Computed values

Task: estimate the PBEsol result for Hf2GeO6 [P-3m1] (remark: without LO-TO splitting).
Answer: ω_max(Γ) 596 cm-1

Task: estimate the LDA result for orthorhombic phosphorus [Cmce] ((010) biaxial strain, ε = +2.4%).
Answer: electronic density of states near the Fermi level (within about 0.2 eV) 0.047 states/eV per atom

Q: What does PBE give for β-germanium nitride [P6_3/m]?
A: The electron effective mass m* is 0.26 m0.

Q: What does PBEsol give for orthorhombic TaW intermetallic [Cmmm] ((001) biaxial strain, ε = +2.4%)?
A: The lattice constant a is 3.281 Å, the lattice constant b is 4.673 Å, the unit-cell parameter c is 4.405 Å, the D_calc is 17.94 g/cc, the mean distance to the closest neighbouring atom is 2.746 Å and the min. Ta–1NN distance is 2.746 Å.

Task: estimate the r2SCAN result for hexagonal lithium monoboride [P6_3/mmc].
Answer: formation energy per atom -0.23 eV per atom

Q: What does WC give for Ti2Fe4SnC [P4/mmm] (remark: doubtful)?
A: The electronic density of states near the Fermi level (within about 0.2 eV) is 0.327 states/eV per atom.

Task: estimate the r2SCAN result for rhombohedral cobalt iridium silicide Co3Ir2Si10 [R-3m].
Answer: average volume per atom 13.6 A^3/atom

Q: What does PBE give for tetragonal La3Ti2N3O4 [I-4m2] (under biaxial strain of -4.5% in the (001) plane, other dimensions fixed)?
A: The hole eff. mass (directional harmonic avg.) is 0.630 m0, the strain energy is 77.33 meV/atom and the half-trace of the in-plane stress tensor (compression negative) is -22.67 GPa.

Q: What does rSCAN give for a two-dimensional crystal of MoSSe (+1% equibiaxial in-plane strain)?
A: The hole eff. mass (directional harmonic avg.) is 2.742 m0, the strain energy is 2.820 meV/atom and the average in-plane stress σ2D (+ tensile, − compressive) is 1.533 N/m.

Q: What does PBEsol give for trigonal copper indium gallium oxide Cu2InGaO4 [P-3m1]?
A: The elastic constant C33 is 414.2 GPa and the elastic constant C44 is 22.61 GPa.

In experiments on unstrained MgSiO3 (enstatite, Pbca), the band gap is 8.8 eV (300 K, normal-incidence specular reflectance).
Task: estimate the PBE result for akimotoite (magnesium metasilicate) ((0001) biaxial strain, ε = -1%).
Answer: calculated band-gap energy 5.96 eV

Q: What does MACE-MPA-0 (machine-learned potential) give for rhombohedral Sb4SeTe5 [R-3m] (remark: doubtful: it includes the strain energy of another functional's geometry)?
A: The formation energy per atom is -0.18 eV per atom.

Task: estimate the PBEsol result for monoclinic Cu4ClI3 [Cm].
Answer: electron effective mass m* 0.18 m0

Q: What does rev-vdW-DF2 give for orthorhombic lead bismuth tantalum oxide Pb2BiTaO6 [Pmm2]?
A: The lattice constant a is 3.942 Å, the lattice constant b is 7.973 Å, the unit-cell parameter c is 5.396 Å, the D_calc is 8.816 g/cc and the mean distance to the closest neighbouring atom is 2.095 Å.

Task: estimate the PET-OMAD-S (machine-learned potential) result for orthorhombic magnesium cadmium fluoride MgCdF4 [Cmmm].
Answer: average volume per atom 13.1 A^3/atom

Task: estimate the PBE+U result for tetragonal lead manganese oxide Pb3Mn2O7 [I4/mmm].
Answer: largest atomic spin magnetic moment 3.440 μB

Q: What does LDA (VWN) give for Ni2In-type FeNiGe ((11-20) biaxial strain, ε = +1.6%)?
A: The total magnetic moment per atom is 0.74 Bohr magnetons per atom.

As measured, unstrained Mg2CeCu9 (hexagonal, ordered CeNi3-derived, P63/mmc) has a = 5.05, c = 16.29 Å (300 K, powder x-ray diffraction).
Q: What does LDA give for Mg2CeCu9 [P63/mmc] (-1% biaxial strain in the (11-20) plane)?
A: The lattice constant a is 4.876 Å, the unit-cell parameter c is 15.58 Å, the D_calc is 7.802 g/cc, the mean distance to the closest neighbouring atom is 2.489 Å, the min. Ce–1NN distance is 2.808 Å and the distance from Ce to its farthest first-shell neighbor is 3.404 Å.

Task: estimate the PET-OMat-S (machine-learned potential) result for h-TiAl2 (+2.25% uniaxial deformation along [001]).
Answer: lowest q = 0 optical phonon frequency ν_opt (minus sign if imaginary) 193.9 cm-1

Q: What does PET-OMAD-S (machine-learned potential) give for a two-dimensional crystal of copper monotelluride (+1% equibiaxial in-plane strain)?
A: The lowest q = 0 optical phonon frequency ν_opt (minus sign if imaginary) is 64.04 cm-1.

Task: estimate the PBE+D3(BJ) result for In3Se2S [Cm] (+2% biaxial strain in the (100) plane).
Answer: average volume per atom 29.1 A^3/atom

Measurements on AlAs (F-43m) find a volume of 22.67 Å³/atom (diffraction).
Task: estimate the AM05 result for B3 aluminum arsenide.
Answer: average volume per atom 23.3 A^3/atom

Q: What does HSE06@PBE give for a two-dimensional crystal of bismuth telluride?
A: The electron affinity is 4.29 eV.

Task: estimate the MS2 result for rhombohedral scandium gallium aluminum oxide Sc2GaAlO6 [R3].
Answer: hole eff. mass (directional harmonic avg.) 1.563 m0

Q: What does PBEsol give for orthorhombic cesium rubidium platinum sulfide CsRbPt3S4 [Cmcm]?
A: The average volume per atom is 25.6 A^3/atom.

Q: What does LDA give for Zn5S3Se2 [R3m]?
A: The calculated Eg^dir is 1.645 eV.

Task: estimate the PBEsol result for a two-dimensional crystal of HfSnSe2Te2 (in-plane uniaxial ε = +4%, ⊥ shortest lattice translation, other dimensions kept constant).
Answer: electronic density of states near the Fermi level (within about 0.2 eV) 0.206 states/eV per atom, strain energy 11.60 meV/atom and uniaxial stress (tension positive) 1.853 N/m

Experiment gives SrSe (Fm-3m) a smallest direct gap of 4.47 eV (NaCl type, single crystal, 2 K, direct gap at X point).
Task: estimate the GW (G0W0 from PBE) result for rocksalt strontium selenide [Fm-3m].
Answer: calculated Eg^dir 4.253 eV

Q: What does LDA give for ilmenite TiFeO3 ((0001) biaxial strain, ε = -2.4%)?
A: The total magnetic moment per atom is 0.80 Bohr magnetons per atom.

Task: estimate the LAK result for monoclinic GeSiCSn [Cm].
Answer: electronic density of states near the Fermi level (within about 0.2 eV) 0.034 states/eV per atom

Q: What does MACE-MPA-0 (machine-learned potential) give for delta-Ni2Al3 [P-3m1]?
A: The average volume per atom is 13.9 A^3/atom.

As measured, TiCu (P4/mmm) has a volume of 14.08 Å³/atom (diffraction).
Q: What does EAM (force field) give for hexagonal TiCu intermetallic [P-6m2] (remark: doubtful: it relaxed to a cell whose proportions differ from the given one's by over 8%)?
A: The average volume per atom is 15.1 A^3/atom.